* InScYN₃ (#156), shear strain of +2.4% between the [112̄0] and [0001] directions: GGA-PBE elastic strain energy 1.858 meV per atom, shearing stress (τ) 1.881 GPa
* C, 2D sheet, +1.5% in-plane biaxial strain: GGA-PBEsol elastic strain energy 14.78 meV per atom, average in-plane stress (tensile positive) 5.894 N/m
* La₂O₂Te (#139), (001)-plane biaxial strain: +2%, cell clamped out of plane: PET-OMat-S (machine-learned potential) elastic strain energy 10.66 meV per atom, half-trace of the in-plane stress tensor (compression negative) 3.617 GPa
* BiAlO₂Te (#107): GGA-PBE heat of formation -1.25 eV atom⁻¹
* Al₃In₅N₈ (#156), +1.6% (0001) biaxial strain: GGA-PBE calculated minimum direct band gap 0.389 eV
* SnVS₄, 2D sheet: GGA-PBEsol density of states N(E) averaged over approximately EF ± 0.2 eV 0.427 states/eV per atom, spin polarization near the Fermi level 62.89 %, highest spin magnetic moment among all atomic sites 0.683 μB
* MnFeAlAs (P21), -1% uniaxial strain along [100]: PET-OMat-S (machine-learned potential) mean atomic volume 13.0 A^3/atom
* CdPb₃Se₄ (#12), (100)-plane biaxial strain: +3%, cell clamped out of plane: GGA-PBE electron band mass 0.20 m₀
* TiO₂ (#154): rigid-ion Morse (force field) mean atomic volume 19.2 A^3/atom; vs measured: TiO2 (P42/mnm): volume 10.41 Å³/atom (diffraction)
* Ni₆CoMn (#123): MACE-MPA-0 (machine-learned potential) mean atomic volume 11.2 A^3/atom
* NaCl-type ScAs: GGA-PBEsol Poisson's ratio (Voigt–Reuss–Hill average) 0.243, longitudinal wave speed cL in a polycrystal 5.826 km s⁻¹, polycrystalline transverse sound velocity 3.395 km s⁻¹, θD from elastic constants 414.0 K
* PbSi2Ge3 (C2221): PW91 (remark: doubtful: it includes the strain energy of another functional's geometry) heat of formation 0.15 eV atom⁻¹
* anatase-type ZrO₂, ε = +3% along [001], all other strain components zero: GW (G₀W₀@PBEsol) calculated band gap 5.78 eV; vs measured: unstrained ZrO2 (phase not stated): band gap 5.8 eV
* SnTi₂PbO₆ (#123): SCAN heat of formation -2.51 eV atom⁻¹
* antifluorite Na₂O, shear strain of +3% between the [001] and [110] directions: DFT-LDA electron band mass 0.33 m₀
* Pb₂MnHfSi₂ (#12), using the NbMnPb₂Si₂ cell parameters: GGA-PBE net magnetization 0.55 μ_B/atom
* spinel CdIn2O4 (Fd-3m): GGA-PBE (remark: doubtful) harmonic mean of the directional hole effective masses 1.722 m₀
* B2 AgCd, using the MgAg cell parameters: GGA-PBE B0 99 GPa
* WS₃ (#221): DFT-LDA density of states N(E) averaged over approximately EF ± 0.2 eV 0.635 states/eV per atom, average Fermi velocity 5.396 10⁵ m/s
* Ru₂PbSrO₆ (#121), +0.5% (110) biaxial strain: optB88-vdW net magnetization 0.28 μ_B/atom
* HfS₂, 2D sheet, uniaxial Δa/a0 = -2%, with a the shortest lattice vector: HSEsol calculated band gap 1.86 eV
* 2H-MoTe₂ (#194), (0001)-plane biaxial strain: +1.5%, cell clamped out of plane: optB88-vdW harmonic mean of the directional hole effective masses 1.228 m₀, elastic strain energy 6.016 meV per atom, half-trace of the in-plane stress tensor (compression negative) 2.188 GPa
* InAs (#194): DFT-LDA density of states N(E) averaged over approximately EF ± 0.2 eV 0.392 states/eV per atom, average Fermi velocity 8.154 10⁵ m/s, total energy per atom referenced to the wurtzite (B4) structure 177.8 meV per atom
* Al₈Fe₄Gd (#139): PBE+U density of states N(E) averaged over approximately EF ± 0.4 eV 0.563 states/eV per atom, spin polarization near the Fermi level -30.21 %, highest spin magnetic moment among all atomic sites 6.871 μB